* KIrO2 (P63/mmc): r²SCAN formation energy -1.12 eV/atom
* GeIrTe (P213): r2SCAN+rVV10 formation energy -0.21 eV/atom
* Ta3B3N (Cmcm): r²SCAN formation energy -0.90 eV/atom
* Al8Ca12Sb15As (Pm): r²SCAN formation energy -0.85 eV/atom
* Bi4PdTe3 (R3m): r2SCAN+rVV10 formation energy -0.16 eV/atom
* AuPt2Ba2 (Immm): r²SCAN formation energy -0.83 eV/atom
* Sc4HO3 (Pm-3m): r²SCAN formation energy -2.41 eV/atom
* AgAuAs2Te2 (C2): r2SCAN+rVV10 formation energy -0.01 eV/atom
* In3Au2K (P6/mmm): PBEsol formation energy -0.20 eV/atom
* MnPdO4 (P21212): HSE06 formation energy -0.89 eV/atom
* Nb4C3 (R-3m): r²SCAN formation energy -0.65 eV/atom
* SrSn2Bi (P4/mmm): r²SCAN formation energy -0.39 eV/atom
* TcTiHf2 (Fm-3m): PBEsol formation energy -0.14 eV/atom
* B3 aluminum arsenide: r²SCAN formation energy -0.63 eV/atom; vs experimental value: formation enthalpy -27.8 kcal/mol (298 K)
* tungsten disulphide (WS2) (P63/mmc): HSE06+D3 formation energy -0.91 eV/atom; vs experimental value: formation enthalpy -62 kcal/mol (298 K)
* Sc3Sb2S (P-3m1): r2SCAN+rVV10 formation energy -1.42 eV/atom
* InS9 (P-3): HSE06 formation energy -0.07 eV/atom
* MoZn4O5 (P42/mmc): r2SCAN+U formation energy -1.63 eV/atom
* copper aluminate (CuAl2O4) (I41/amd): r2SCAN+U formation energy -2.62 eV/atom; vs experimental value: CuAl2O4 (Fd-3m): formation enthalpy -1824 kJ/mol, or -2.701 eV/atom (powder, DSC of the reaction with CO)
* BeIr2Ti (Fm-3m): PBEsol formation energy -0.80 eV/atom
* BaSc2Si2O8 (R-3): r²SCAN formation energy -3.35 eV/atom
* Ag2HgSnS4 (Pmn21): HSE06+D3 formation energy -0.30 eV/atom
* PtBaF4 (I4/mcm): r2SCAN+rVV10 formation energy -2.73 eV/atom
* AcTe (Pm-3m): r²SCAN formation energy -1.64 eV/atom